| compound | symmetry | case | theory | remark | result | lab value |
|---|---|---|---|---|---|---|
| VNb2TaO8 | Cmm2 | -1.5% biaxial strain in the (001) plane, other dimensions held | PET-OMat-S (machine-learned potential) | - | strain energy per atom 7.563 meV atom⁻¹; direction-averaged in-plane stress σ_ip (positive for tension) -6.783 GPa | - |
| V6Sr2O13 | Cm | - | DFT (r2SCAN) | - | largest on-site spin moment 1.690 Bohr magnetons | - |
| Zr2HfO6 | C2 | - | DFT (PBE) | doubtful | orientationally averaged effective hole mass (harmonic average) 2.165 m_e | - |
| CoLu4Ge12 | Im-3m | - | DFT (PBE) | - | largest on-site spin moment 0.760 Bohr magnetons | - |
| Sr2HfSnO6 | P4/mmm | at 4 GPa | HSE06@PBE | - | calculated minimum direct energy gap 5.138 eV | - |
| MoAsBr | P-6m2 | using the MoPBr cell parameters | rev-vdW-DF2 | - | mean density of states in a window of roughly ±0.2 eV centred on E_F 0.955 states/eV per atom | - |
| SnNiCuAg | F-43m | - | WC | - | mean density of states in a window of roughly ±0.2 eV centred on E_F 0.421 states/eV per atom; ⟨v_F⟩ 7.921 10⁵ m/s | - |
| La8O8STe3 | P4/mmm | - | DFT (PBEsol) | - | formation energy from the elements -3.1 eV atom⁻¹ | - |
| B1 ZnO | - | uniaxial strain ε = +2% along [110] | DFT (PBEsol) | - | mass per unit volume 6.875 g/cm3; ⟨d_NN⟩ 2.116 Å; minimum distance from O to its nearest neighbors 2.116 Å; distance from O to its farthest first-shell neighbor 2.156 Å; average transverse strain -0.636 % | unstrained ZnO (rock salt, Fm-3m): density = 6.91 g/cm³ |
| Ni9VNb2 | P63mc | - | DFT (PBE) | - | lattice parameter along the a axis 4.698 Å; lattice constant c 15.33 Å | - |
| SnMg2Li | Cm | strained +1.5% in shear between [100] and [010] | DFT (PBE) | - | mean density of states in a window of roughly ±0.2 eV centred on E_F 0.329 states/eV per atom; ⟨v_F⟩ 8.993 10⁵ m/s | - |
| Sn2GeSi5 | R3m | -1% biaxial strain parallel to (100) | DFT (PBEsol) | - | strain energy per atom 2.240 meV atom⁻¹; direction-averaged in-plane stress σ_ip (positive for tension) -1.572 GPa | - |
| CoFe | R-3m | - | EAM (force field) | - | volume per atom 11 Å^3/atom | CoFe (Pm-3m): volume = 11.66 Å³/atom (diffraction) |
| W3Ta | Ama2 | uniaxial strain ε = +0.75% along [001] | PET-OMat-S (machine-learned potential) | - | strain energy per atom 0.665 meV atom⁻¹; uniaxial tensile stress (negative in compression) 1.815 GPa | - |
| ZrSc2CaO6 | P21/c | - | MACE-MPA-0 (machine-learned potential) | - | volume per atom 13 Å^3/atom | - |
| Nb3ZrN4 | R-3m | at a pressure of 6 GPa | DFT (PBE) | - | calculated bandgap energy 0.0 eV | - |
| rock-salt RbCl | - | - | AM05 | doubtful | orientationally averaged effective hole mass (harmonic average) 1.901 m_e | - |
| MoReS4 | P-3m1 | - | DFT-LDA | - | mean density of states in a window of roughly ±0.4 eV centred on E_F 0.459 states/eV per atom | - |
| A15 Mo3Ga | Pm-3n | +1.5% uniaxial strain along [001] | DFT (r2SCAN) | - | mass per unit volume 9.757 g/cm3; ⟨d_NN⟩ 2.545 Å; minimum distance from Mo to its nearest neighbors 2.458 Å; distance from Mo to its farthest first-shell neighbor 3.055 Å; average transverse strain -0.343 % | - |
| Al3YSc2N6 | C2/m | - | LAK | - | calculated bandgap energy 1.5 eV | - |
| FeNiB2 | Amm2 | - | TPSS | - | mean density of states in a window of roughly ±0.2 eV centred on E_F 0.312 states/eV per atom; ⟨v_F⟩ 4.125 10⁵ m/s; spin polarization near the Fermi level 19.39 %; largest on-site spin moment 1.246 Bohr magnetons | - |
| AlNiF5 | C2/m | +1.6% biaxial strain parallel to (001) | hybrid DFT (HSE06) | - | largest on-site spin moment 1.827 Bohr magnetons | - |
| NbTaS4 | P-6m2 | +0.8% biaxial strain parallel to (0001) | rVV10 | - | wavenumber of the lowest-lying optical phonon at the Brillouin zone centre (negative if imaginary) 29.01 cm-1 | - |
| FeSn2 | P4/mmm | - | DFT (PBE) | - | net spin moment 0.6 μ_B/atom | - |